Calculated properties

PrTmCo2O6 (R3) by r2SCAN (remark: 4f levels left out) -> computed least direct gap 0.93 eV
Na3O(CN) (P4mm) by HSE06+D3 -> computed least direct gap 4.36 eV, density 2.11 g/cm³, energy above competing phases 151 meV/atom
KAlMo2O8 (potassium aluminum molybdate) (P-3m1) by HSE06 -> computed least direct gap 5.42 eV
LuSeF (P4/nmm) by HSE06 -> computed least direct gap 1.96 eV
BSeBr (P21/c) by r²SCAN+D4 -> computed least direct gap 2.37 eV
LiCa3SiCl3 (Pm-3m) by HSE06 -> computed least direct gap 0.63 eV
BaSnS2 (P21/c) by HSE06 -> computed least direct gap 2.54 eV; vs experiment: band gap = 2.4 eV (monoclinic)
SnI2 (Pmmn) by HSE06 -> computed least direct gap 1.97 eV; vs experiment: SnI2 (layered 2H-PbI2 type (1T) monolayer, P-3m1): band gap = 2.9 eV (monolayer, film, scanning tunnelling spectroscopy)
KSrSF (P4/mmm) by HSE06 -> computed least direct gap 4.01 eV
Sr2AcN2Cl (P-3m1) by HSE06 -> computed least direct gap 1.86 eV
CuScTe2 (P3m1) by HSE06 -> computed least direct gap 1.47 eV
Rb2O2 (rubidium peroxide) (P-62m) by HSE06 -> computed least direct gap 3.83 eV